DFT results

[r2SCAN0] rutile HfO2 (P42/mnm): theoretical smallest direct gap = 6.771 eV; vs experimental value: HfO2 (monoclinic, P21/c): smallest direct gap 5.61 eV (powder, 300 K, diffuse reflectance)
[HSE06@PBE] SnO, freestanding sheet, -1.6% biaxial strain in its plane: theoretical smallest direct gap = 3.546 eV
[PBE] Hf2SnGeO8 (C2/m): theoretical smallest direct gap = 1.612 eV
[HSE06@PBE] bulk Janus 3R-MoSSe, +1% biaxial strain in the (0001) plane: theoretical smallest direct gap = 2.011 eV
[PBE] AlGaSe3 (Cm, monoclinic): theoretical smallest direct gap = 0.994 eV
[PBE] WTiO5 (I4mm, tetragonal), on the lattice of SnWO5: theoretical smallest direct gap = 0.696 eV
[HSE06@PBE] ZnBeSeTe (P3m1, trigonal), -1.5% biaxial strain in the (0001) plane: theoretical smallest direct gap = 2.048 eV
[PBE] YbNbO4 (Cmmm) (remark: 4f levels left out): theoretical smallest direct gap = 2.328 eV; vs experimental value: YbNbO4 (monoclinic fergusonite, C2/c): band gap 4.9 eV (powder, UV-vis diffuse reflectance)
[GW (G0W0 from PBE)] SrMgO4 (I422, tetragonal): theoretical smallest direct gap = 4.945 eV
[PBE0] GaInCu2O4 (C2/m, monoclinic), at 7.5 GPa: theoretical smallest direct gap = 3.139 eV
[LDA] SbSI (Pnma), +3% shear strain between [010] and [100]: theoretical smallest direct gap = 1.542 eV; vs experimental value: unstrained SbSI (paraelectric, Pnma): smallest direct gap 1.88 eV (along c, 298 K, E parallel to c, absorption edge)
[PBE0@PBE] SiZrO4 (R-3m, rhombohedral): theoretical smallest direct gap = 4.030 eV
[PBE] ordered SrS0.25Se0.75 (R-3m, rhombohedral), +1% uniaxial strain along [11-20]: theoretical smallest direct gap = 2.790 eV
[LAK] AlInAsP (Pmm2, orthorhombic), -1% uniaxial strain along [100]: theoretical smallest direct gap = 1.783 eV
[PBE+D3(BJ)] Al8Te3Se3S2 (P3m1, trigonal), on the lattice of Ga8Te3Se3S2: theoretical smallest direct gap = 1.056 eV
[LAK] TaScO4 (P-1, triclinic), +0.5% uniaxial strain along [100]: theoretical smallest direct gap = 4.179 eV